Computed values

PtAuBi3 [P21/m] by GGA-PBEsol => density of states within about 0.2 eV of the Fermi energy 0.419 states/eV per atom
orthorhombic Hf₃TiC₄ [Pmmm, orthorhombic] by PET-OMat-S (machine-learned potential) => lowest zone-center optical phonon frequency (negative if imaginary) 133.9 cm-1
orthorhombic BaAu₂InS₄ [I222, orthorhombic] by r2SCAN+SOC => density of states within about 0.2 eV of the Fermi energy 0.327 states/eV per atom
hexagonal TiBiTe₂ [P6̄m2, hexagonal] by r²SCAN => net magnetic moment μ 0.2 μ_B/atom
monoclinic Ta₅Rh [C2/m, monoclinic] by HSE => computed VBM–CBM gap 0.0 eV
tetragonal Ir₃InAl₂ [P4/mmm, tetragonal], constrained to the Ni₃InAl₂ lattice by GGA-PBEsol => ρλ product along [001] 22.95 10⁻¹⁶ Ω m²
cubic SrCu₅ [F4̄3m, cubic] by HSE => mean atomic volume 16 Å3/atom [lab value: SrCu5 (P6/mmm): volume 16.21 Å³/atom (diffraction)]
orthorhombic In₃AlP₃As [Amm2, orthorhombic] by HSE => computed VBM–CBM gap 1.7 eV
cubic Sr₂RuBO₆ [Fm3̄m, cubic] by WC (remark: not the ground state) => net magnetic moment μ 0.2 μ_B/atom
monoclinic Ba₂Sc₂O₅ [C2/m, monoclinic] by SevenNet-l3i5 (machine-learned potential) => lowest zone-center optical phonon frequency (negative if imaginary) 78.56 cm-1
hexagonal Sc₂AsTe [P6₃/mmc, hexagonal] by HSE => lowest zone-center optical phonon frequency (negative if imaginary) 82.80 cm-1
tetragonal TaZr₃CN₃ [P4mm, tetragonal] by vdW-DF3-opt2 => mean atomic volume 12 Å3/atom
rhombohedral Li₃AuSe₂ [R3̄c, rhombohedral] by r²SCAN => effective mass of electrons 0.31 m₀
Ni4Ag [R-3m] by PET-OMat-S (machine-learned potential) => isotropic shear modulus μ (Hill approximation) 66.39 GPa, VRH-averaged elastic modulus E 176.1 GPa, elastic tensor component C11 287.9 GPa, elastic tensor component C12 132.1 GPa, elastic tensor component C13 98.34 GPa, elastic tensor component C33 292.0 GPa
rhombohedral HfAs [R3m, rhombohedral] by LDA => density of states within about 0.2 eV of the Fermi energy 0.208 states/eV per atom
LaPd2Si [R-3m] by PET-OMAD-S (machine-learned potential) => mean atomic volume 20 Å3/atom
rhombohedral Na₄BaAs₂ [R3̄m, rhombohedral] by PET-OMat-S+D3(BJ) (machine-learned potential) => mean atomic volume 26 Å3/atom
Rb2AcBiS4 [P2/m] by MACE-MPA-0 (machine-learned potential) => formation energy per atom -1.3 eV atom⁻¹
rhombohedral AlB₄N₄P [R3m, rhombohedral] by BEEF-vdW (remark: doubtful: the gap is so narrow that the bands may be crossed or inverted) => computed direct band gap 1.557 eV
tetragonal Li₂RaSnSe₄ [I4̄2m, tetragonal] by PBEsol+SOC => effective mass of electrons 0.46 m₀
hexagonal Pt₂Te [P6₃/mmc, hexagonal], +4.5% axial strain in the [11̄00] direction by HSE => density of states within about 0.2 eV of the Fermi energy 0.429 states/eV per atom, total energy per atom referenced to zero strain 13.37 meV atom⁻¹, applied uniaxial stress (σ > 0 for tension) 4.969 GPa
tetragonal AlGaAs₂O₈ [I4̄m2, tetragonal] by r2SCAN+D3(BJ) => formation energy per atom -1.7 eV atom⁻¹
InAlO3 [R3m] by GGA-PBEsol => computed direct band gap 2.396 eV
cubic AuZnIn [F4̄3m, cubic] by HSE => formation energy per atom -0.2 eV atom⁻¹